Calculated properties

We ran r2SCAN+rVV10 on BaSrAuI (barium strontium gold iodide) (R3m) and found that its Bader partial charge averaged over Ba sites is 1.24 e, its Bader partial charge averaged over Sr sites is 1.36 e, its Bader partial charge averaged over Au sites is -1.72 e and its Bader partial charge averaged over I sites is -0.88 e. When C4H14Br2N2NiO6 (P21/c) is calculated with HSE, the theoretical direct gap E_g^dir is 5.95 eV. When Rh6ZnP4 (rhodium zinc phosphide) (P-6m2) is calculated with r²SCAN, the NN Rh–P separation is 2.27 angstrom and the NN Rh–Zn separation is 2.78 angstrom. When Tl2Ti2O7 (thallium titanium oxide) (C2/m) is calculated with HSE, the theoretical band-gap energy is 3.2 eV. We ran r2SCAN+rVV10 on SrLa2Te4 (strontium lanthanum telluride) (Cmcm) and found that its rate of change of the band gap with pressure is -64.2 meV/GPa, its theoretical bandgap volume deformation potential α_V is 2.60 eV, its theoretical direct-gap volume deformation potential a_V is 2.36 eV and its bulk modulus of elasticity is 40.5 GPa. We ran r2SCAN+U on BaYbCo4O7 (barium ytterbium cobalt oxide) (Cc) (remark: One structure of this formula that might lie lower, BaYbCo4O7 (from the Materials Project, space group Pna2_1, with 52 atoms in its primitive cell), went uncalculated, so the energy above the hull may be too low) and found that its energy above hull (E_hull) is 0.0 meV/atom. When Cs3OF (P21/m) is calculated with r2SCAN+rVV10 shifted to the HSE06 gap, the theoretical E_onset − E_g is 0.34 eV, the direct absorption onset at α = 10 μm⁻¹ is 3.54 eV, the linear absorption coefficient (direct transitions, 589 nm) is 0.00 per μm and the maximum theoretical PV efficiency for a 0.5-micrometer-thick absorber (direct absorption only) is 4.9 %. We ran r²SCAN on Ti3Ta3Sn2 intermetallic (R32) and found that its density of states at the Fermi energy is 1.24 per eV per atom. We ran r2SCAN+rVV10 shifted to the HSE06 gap on USb2S6 (C2/m) and found that its refractive index at 29° from [001] at a wavelength of 589 nm is 2.58, its n (E ∥ b, λ = 589 nm) is 3.51 and its refractive index at 589 nm in a direction 33° from the a axis is 4.10. When BaAg2SiTeSe3 (P1) is calculated with r2SCAN+rVV10, the CBM effective mass is 0.45 m_0. When Na2Cm2Ti3O10 (I4/mmm) is calculated with r²SCAN, the number of 2p electrons per oxygen atom in filled states is 4.9 and the band center ε_2p − E_VBM of occupied O states is -2.52 eV. We ran r2SCAN+rVV10 on Rb2HoTmSe4 (rubidium holmium thulium selenide) (P2/m) and found that its CBM effective mass is 0.51 m_0.